Formula & Symmetry & Case & Method & Result & experimental value \\
\hline
PbCdSnH$_{2}$ & P3m1 & - & r2SCAN & frequency of the lowest Γ-point optical mode (negative values denote imaginary frequencies) -28.24 cm-1 & - \\
CuAu-ordered GaAlN2 & P-4m2 & -3% uniaxial strain along [001], other dimensions held & PBEsol & frequency of the lowest Γ-point optical mode (negative values denote imaginary frequencies) 257.7 cm-1; direction-averaged optical dielectric constant 5.124 & Al0.5Ga0.5N (alloy, P63mc): electronic permittivity = 4.4 (film, in the basal plane, infrared ellipsometry) \\